OFR2 run on hexagonal Mn3Sn (P63/mmc, No. 194) finished: DOS near E_F (about ±0.4 eV) = 0.884 states/eV per atom, spin polarization near the Fermi level = 11.02 %, max. atomic spin moment m_s = 1.778 Bohr magnetons; vs observed: ordered moment 3 μB (for Mn, by neutron diffraction)
r²SCAN run on monoclinic Na2CdSnO4 (P2/m, No. 10), neutral vacant sodium site (site 1 of 2), 32-atom cell finished: average outward displacement of the defect's nearest neighbors = 0.056 Å, maximum host-atom displacement Δr_max = 0.116 Å
r²SCAN run on tetragonal Na2MnSnSe4 (I-4, No. 82), neutral vacant tin site, 32-atom cell finished: average outward displacement of the defect's nearest neighbors = -0.068 Å, maximum host-atom displacement Δr_max = 1.551 Å
DD-r2SCANH run on monoclinic HfGeSiN4 (Cm, No. 8), neutral antisite germanium on the silicon sublattice (3-fold site), 28-atom cell finished: calculated widest gap in the density of states around E_F = 2.690 eV, calculated highest occupied to lowest unoccupied eigenvalue gap = 2.690 eV